## PtSnS2Se2 in Imm2
r²SCAN results
remark: doubtful: it includes the strain energy of another functional's geometry
formation energy: -0.46 eV per atom

## GaCo4Mn2Si in R-3m
GGA-PBEsol results
formation energy: -0.37 eV per atom

## Ni3Ru3WTi in Pmm2
GGA-PBE results
formation energy: -0.19 eV per atom

## NbWHfN3 in Imm2
PET-MAD-S 1.6 (machine-learned potential) results
formation energy: -1.01 eV per atom

## RuNiAl2 in P4/mmm
GGA-PBEsol results
formation energy: -0.71 eV per atom

## Cu2Ba3As4 in C2/m
GGA-PBE results
formation energy: -0.72 eV per atom

## Sr2CaMoO6 in Fm-3m
GGA-PBE results
remark: doubtful: it includes the strain energy of another functional's geometry
formation energy: -2.60 eV per atom

## Ga7N2P5 in R3m
DFT-LDA results
formation energy: -0.36 eV per atom

## ZnSrSi2O6 in C2/c
GGA-PBEsol results
formation energy: -2.71 eV per atom

## Zn5MgS3Se3 in P3m1
PET-MAD-S 1.6 (machine-learned potential) results
formation energy: -1.04 eV per atom

## yttrium orthoscandate in R3c
SCAN results
remark: doubtful: it includes the strain energy of another functional's geometry
formation energy: -3.93 eV per atom

## epsilon-diindium trisulfide
PET-MAD-S 1.6 (machine-learned potential) results
formation energy: -0.77 eV per atom
measured: In2S3 (I41/amd): formation enthalpy -85 kcal/mol (298 K)

## CoPt3Si4 in Pm
GGA-PBE results
remark: doubtful: it includes the strain energy of another functional's geometry
formation energy: -0.61 eV per atom

## ScFeRh in Imma
PW91 results
remark: doubtful: it includes the strain energy of another functional's geometry
formation energy: -0.56 eV per atom

## manganomanganic oxide in Fdd2
GGA-PBEsol results
formation energy: -1.65 eV per atom
measured: Mn3O4 (I41/amd): formation enthalpy -1378.8 kJ/mol (298 K)

## Zn5Mg3O8 in P3m1, P3m1 ordering, 38% unlike pairs
GGA-PBEsol results
formation energy: -1.92 eV per atom

## SiSn in Pmma
rSCAN results
remark: doubtful: it includes the strain energy of another functional's geometry
formation energy: 0.16 eV per atom

## palladium difluoride in I4_1/amd
GGA-PBE results
formation energy: -1.02 eV per atom
measured: PdF2 (phase not stated): formation enthalpy -112 kcal/mol (298 K)

## silver orthothioarsenite in R3c
PET-MAD-S 1.6 (machine-learned potential) results
formation energy: -0.18 eV per atom
measured: formation enthalpy -111 kJ/mol (by high-temperature calorimetry)

## CuLiB2C2 in P-3m1
GGA-PBE results
formation energy: -0.08 eV per atom

## AgPdPtCo in Pmmm
r²SCAN results
remark: doubtful: it includes the strain energy of another functional's geometry
formation energy: 0.03 eV per atom

## Mn2GaAlGe2 in P4mm
MACE-MPA-0 (machine-learned potential) results
formation energy: -0.20 eV per atom

## CeCsO2 in P4/mmm
MACE-MPA-0 (machine-learned potential) results
remark: doubtful: it relaxed to a cell whose proportions differ from the given one's by over 8%
formation energy: -2.47 eV per atom

## Ni4Mg13Ca3Ba4 in P4/m
GGA-PBE results
formation energy: -0.02 eV per atom

## LiCa2ReO6 in Fm-3m
GGA-PBEsol results
formation energy: -2.35 eV per atom

## InCrF4 in P-43m
GGA-PBEsol results
formation energy: -1.94 eV per atom

## Sn2Mo in I4/mmm
r²SCAN results
formation energy: 0.16 eV per atom

## ZrTi3Si4 in Pmmm
PET-OMAD-S (machine-learned potential) results
formation energy: -0.60 eV per atom

## MnCoBi in Pnma
GGA-PBEsol results
formation energy: 0.34 eV per atom

## Nb7MoN8 in Pmmm
GGA-PBE results
remark: doubtful: it includes the strain energy of another functional's geometry
formation energy: -1.04 eV per atom

## SnCa4As in I4mm
r²SCAN+rVV10 results
remark: doubtful: it includes the strain energy of another functional's geometry
formation energy: -0.83 eV per atom

## BaLi9Co2 in P6/mmm
GGA-PBEsol results
formation energy: 0.28 eV per atom